RbAuSe (Cmcm): calculated and measured properties

Volume. Experiment gives 31.76 Å³/atom (diffraction). Calculations give 29.22 Å³/atom with LDA, 36.06 Å³/atom with BEEF-vdW, 31.85 Å³/atom with PET-OMAD-S (machine-learned potential), 33.16 Å³/atom with PET-MAD-S 1.6 (machine-learned potential), 34.25 Å³/atom with LAK, 32.86 Å³/atom with MS2, 32.68 Å³/atom with optB88-vdW, 34.87 Å³/atom with MACE-MPA-0 (machine-learned potential), 31.92 Å³/atom with PBEsol, 32.92 Å³/atom with r²SCANh, 32.96 Å³/atom with r2SCAN, 35.54 Å³/atom with PBE, 34.54 Å³/atom with HSE06 and 31.26 Å³/atom with r²SCAN+rVV10.